Crystal & Space group & Case & Method & Remark & Result & experimental value \\
\hline
In2ZrCl6 & R-3 & - & DSH & - & calculated smallest direct gap 4.429 eV & - \\
Y2Mn3RuSi4 & P-4m2 & - & HSE06 & - & net moment 1.13 μB per atom & - \\
Ti$_6$O & P-31m & uniaxial strain ∥ [0001]: -1% & r2SCAN & - & lattice constant a 5.115 Å; lattice constant c 4.680 Å; density 4.748 g/cm³; mean distance to the nearest neighbour 2.083 Å; shortest distance from Ti to its first shell of neighbours 2.083 Å; longest distance from Ti to its first shell of neighbours 2.083 Å & unstrained Ti6O (P-31m): a = 5.13, c = 4.74 Å (diffraction) \\
SnCl$_2$F & I4/mmm & - & PBEsol+D3(BJ) & doubtful: it includes the strain energy of another functional's geometry & energy of formation -1.46 eV per atom & - \\
C4H4Br2HgN2 & C2/c & - & rVV10 & - & mean electron mass 0.56 electron masses & - \\
CoCuO$_4$ & Cmmm & lattice parameters set to IrCuO$_4$ values & r2SCAN & - & mean distance to the nearest neighbour 1.892 Å; mean distance from the Co site to its 6 nearest neighbours 1.897 Å & - \\
Al3Ga4P6As & R3m & - & r2SCAN & - & volume 20.7 Å³ per atom & - \\
Ir$_2$Co$_3$Ag & P3m1 & - & r2SCAN & - & volume 13.3 Å³ per atom & - \\
La3Cd2Sn4 & C2/m & - & HSEsol+SOC & - & volume 27.8 Å³ per atom & - \\
BaPbBr & R-3m & - & rev-vdW-DF2 & - & bulk modulus 28 GPa & - \\
r-BN & R3m & at 4.5 GPa & non-SCC DFTB+LJ (tight binding) & - & calculated smallest direct gap 3.990 eV & BN (hexagonal layered, P63/mmc): smallest direct gap = 6.36 eV (film, 300 K, photocurrent excitation spectroscopy) \\
CsGa$_5$S$_8$ & C2/m & - & r2SCAN & - & mean distance from the Ga site to its first shell of neighbours 2.462 Å & - \\